formula; space group; case; theory; remark; result; experimental value
sodium yttrium bismuth telluride (Na₂YBiTe₄); P2/m; -1% isotropic strain within the (100) plane; evGW@r2SCAN; -; calculated band gap 2.29 eV; -
lead tantalum oxide (Pb₂TaO₄); I4/mmm; pressure: 2 GPa; DFT (LDA); -; volume 14.4 Å³/atom; -
tantalum niobium nitride (TaNb₂N₃); P6₃/mmc; -; SCAN; -; density of states within about 0.4 eV of the Fermi level 0.208 states/eV per atom; -
In2Al2PSb3; P-4m2; -; PET-OMAD-S (machine-learned potential); without LO-TO splitting; highest zone-center phonon 333 cm-1; -
W-Ru-Pt-Ni compound W₂RuPt₃Ni₂; Fmmm; -; r2SCAN-L; doubtful: it includes the strain energy of another functional's geometry; energy of mixing from WRu2Ni and WPt2Ni in the P4/mmm structure -23.92 meV/atom; -
Rh-Ni compound Rh₂Ni₃; Immm; -; MS-PBEl; -; magnetic moment 0.81 μB/atom; -
V-Ru-Hg compound VRu₂Hg; Fm-3m; pressure: 10 GPa; DFT-PBEsol; -; lowest optical phonon at the zone centre (negative if imaginary) 141.7 cm⁻¹; -
Zr-Cu-Al compound ZrCuAl₂; P4/mmm; -; PET-OMat-S (machine-learned potential); -; lowest optical phonon at the zone centre (negative if imaginary) 104.1 cm⁻¹; -
Sr3Ca3Pt3Ag2Au; C2; -; DFT-r2SCAN; -; volume 26.3 Å³/atom; -
AlSb; F-43m; -0.75% biaxial strain in the (110) plane; DFT-r2SCAN; -; "energy relative to the unstrained cell 1.220 meV/atom; mean in-plane stress, positive in tension -0.889 GPa"; -
iodine trichloride; P-1; pressure: 6 GPa; r2SCAN+D3(BJ); -; volume 23.8 Å³/atom; ICl3 (P-1) at ambient pressure: volume = 29.24 Å³/atom (123 K, diffraction)
Mn-In compound MnIn; P6/mmm; -; DFT-HSE06; -; calculated band gap 0.00 eV; -
ordered Rb₀.₇₅Na₀.₂₅I₂; Cm; -; DFT-r2SCAN; doubtful; electron effective mass 0.65 m_e; -
LiAg; R-3m; -; DFT (LDA); -; calculated band gap 0.00 eV; -
ordered Zr₃Se₁.₅S₀.₅; Amm2; -; r2SCAN+D3(BJ); -; "highest zone-centre vibration of the computed cell 292.4 cm⁻¹; energy of mixing from Zr3Se2 and Zr3S2 in the I4/mmm structure 9.305 meV/atom"; -
La-Sc-Ga compound LaScGa₂; P4/mmm; -; DFT-r2SCAN; -; "density 5.977 g/cm³; mean distance to the nearest neighbour 2.997 Å; lattice constant a 3.550 Å; lattice constant c 7.126 Å; mean distance from the Ga site to its 13 nearest neighbours 3.218 Å"; -
MgCu2In; Fm-3m; -; DFT-PBEsol; -; bulk modulus 94 GPa; -
AgTlInAlF6; F-43m; -; LAK; doubtful: the cell and its end members may not have kept one structure; energy of mixing from AgTl2AlF6 and AgIn2AlF6 in the Fm-3m structure -0.275 meV/atom; -
Sr-Au compound Sr₂Au; Pnnm; -; PET-MAD-S 1.6 (machine-learned potential); without LO-TO splitting; highest zone-center phonon 126 cm-1; -
zinc metagermanate; R-3; lattice fixed to that of ZnSnO₃; DFT-r2SCAN; -; "lowest optical phonon at the zone centre (negative if imaginary) 56.04 cm⁻¹; mean electronic relative permittivity 4.513; long-wavelength refractive index (mean over directions) 2.124"; -
TiSnPtS6; R3; -; DFT-r2SCAN; -; electron effective mass 1.22 m_e; -
Ti-Ni-Pd-Ga compound Ti₂NiPdGa₂; P-6m2; pressure: 12 GPa; DFT-HSE06; without LO-TO splitting; highest zone-center phonon 357 cm-1; -
Y-Mg-Al compound YMgAl; P-62m; -; DFT-HSE06; doubtful: it includes the strain energy of another functional's geometry; formation energy -0.23 eV/atom; -
K₂Na₂Cd₄BiAs₃; I4mm; -; DFT-r2SCAN; -; formation energy -0.46 eV/atom; -
Al₇PAs₄Sb₂; R3m; -; DFT-PBEsol; -; volume 24.2 Å³/atom; -
ordered CdSe₀.₇₅Te₀.₂₅; R3m; -; PET-OMat-S (machine-learned potential); without LO-TO splitting; highest zone-center phonon 183 cm-1; -
Pd-In compound PdIn₂; Fm-3m; -; r2SCAN+SOC; -; formation energy -0.48 eV/atom; -
barium iron bismuth oxide (Ba₃FeBi₂O₉); P-3m1; [11-20], [1-100] shear strain component = +6.75%; PET-OMat-S (machine-learned potential); -; "energy relative to the unstrained cell 13.91 meV/atom; shear stress 4.164 GPa"; -
cesium potassium copper arsenide (CsK₂Cu₃As₂); R-3m; -; PBEsol+D3; -; calculated band gap 0.87 eV; -
Hf₂H₄SeS₃; Cm; -; HSEsol; -; calculated band gap 1.61 eV; -
Sn₃SSe₂; C2/c; -; PET-OMAD-S (machine-learned potential); without LO-TO splitting; highest zone-center phonon 166 cm-1; -
ZrAuCuAl; F-43m; -; rSCAN; -; "density of states within about 0.2 eV of the Fermi level 0.334 states/eV per atom; mean Fermi velocity 6.760 10⁵ m/s"; -